DFT results

## TaNbS4 (space group P2/m), sheet, 2 layers
optB88-vdW results
N(E) within ~0.2 eV of E_F: 0.538 states/eV per atom

## cubic AlAs
DFT-r2SCAN results
V/N: 22.9 Å3/atom
expt.: volume 22.67 Å³/atom (diffraction)

## tetragonal CeCu2SiGe(100) surface (space group I4mm, No. 107), film thickness 4.1 Å
DFT-PBE results
remark: doubtful
extent of the slab's atomic coordinates along the surface normal: 2.592 Å

## hexagonal Mg3SeTe2 (space group P63mc, No. 186), Ga atom occupying a Mg lattice site (next to 1 Se and 3 Te), site fraction 1/18
DFT-PBE results
remark: doubtful
net spin magnetization integrated over the cell: 0.334 μB
largest single-site spin moment (m_max): 0.081 μB

## tetragonal VF2(001) surface (space group P42/mnm, No. 136), film thickness 6.5 Å
PW91 results
work function Φ: 2.46 eV

## CsRb3H4 (space group Pm-3m), neutral Rb vacancy, 32-atom cell
DFT-PBEsol results
average nearest-neighbor outward relaxation at the defect site: 0.242 Å
maximum change in position of a host atom: 0.257 Å

## HfPt3S3Te2Se3, two-dimensional crystal
DFT-PBEsol results
remark: doubtful
ionisation energy: 4.93 eV

## hexagonal TiAl(11-20) surface (space group P-6m2, No. 187), film thickness 5.7 Å
DFT-PBE results
work function Φ: 3.32 eV

## B2 AlRu (space group Pm-3m)
revTPSS results
N(E) within ~0.4 eV of E_F: 0.750 states/eV per atom

## monoclinic ordered Cd0.5Zn0.5Cl2 (space group C2/m, No. 12)
HSE06@PBE results
calculated VBM–CBM gap: 4.95 eV

## hexagonal MoN (space group P63/mmc, No. 194), Ti atom occupying a Mo lattice site (site 1 of 2), site fraction 1/16
DFT-PBE results
N(E) within ~0.4 eV of E_F: 0.377 states/eV per atom

## CdI2-type MgI2 (space group P-3m1, No. 164), two-dimensional crystal, 2 monolayers
r2SCAN+D3(BJ) results
⟨d_NN⟩: 2.919 Å
thickness between the outermost atoms: 10.26 Å
average spacing between adjacent layers: 6.920 Å

## rhombohedral ordered Sc0.8In0.2N (space group R-3m, No. 166), neutral O interstitial, 30-atom supercell, referenced to the pure elements
DFT-PBE results
defect formation enthalpy ΔH_f: 0.41 eV

## CoWP (space group Pnma), (001) surface, 6.7 Å film
DFT-PBE results
work function Φ: 4.29 eV

## hexagonal NbSe2 (space group P63/mmc, No. 194), two-dimensional crystal, 4 monolayers
PBE+D3(BJ) results
cleavage energy: 0.60 J m⁻²

## PtPdSi (space group I-4m2), under +3% of biaxial strain in the (001) plane
DFT-PBEsol results
cell length a: 4.125 Å
unit-cell edge length c: 5.500 Å

## MoWS4 (space group P-6m2), neutral W vacancy, 24-atom cell, from the pure elements
PET-OMat-S+D3(BJ) (machine-learned potential) results
defect formation enthalpy ΔH_f: 6.37 eV

## Ti2TaW3 (space group P3m1), (11-20) surface, 6.7 Å film
DFT (LDA) results
work function Φ: 4.54 eV

## Hf2Mo2CN (space group Cmmm), S substituting for N, 1 in 4
DFT-PBEsol results
cell length a: 7.030 Å
b-axis length: 7.755 Å
unit-cell edge length c: 3.143 Å
average bond length at the dopant site (6 nearest neighbors): 2.334 Å
per-atom volume change ΔV/V_0: 3.858 %

## rhombohedral ScLaBiFeO6 (space group R3, No. 146)
DFT-PBEsol results
remark: not the ground state; doubtful
effective mass of electrons: 2.79 mₑ

## trigonal Hf2CN(10-10) surface (space group P-3m1, No. 164), film thickness 8.2 Å
DFT-PBEsol results
⟨d_NN⟩: 2.215 Å
extent of the slab's atomic coordinates along the surface normal: 6.878 Å
minimum distance between any two atoms: 2.168 Å

## orthorhombic Ni2CuAl(110) surface (space group Pmm2, No. 25), film thickness 6.2 Å
EAM (force field) results
surface energy γ: 1.45 J m⁻²

## monoclinic ordered TiSi0.5Ge0.5 (space group C2/m, No. 12), neutral Ti-on-Ge antisite defect, +2.4% biaxial strain in the (001) plane of the ordered structure, 36-atom supercell, referenced to the pure elements
DFT-PBE results
defect formation enthalpy ΔH_f: -0.24 eV

## trigonal SrMg2CO (space group P3m1, No. 156)
MACE-MPA-0+D3(BJ) (machine-learned potential) results
formation energy per atom: -0.88 eV/atom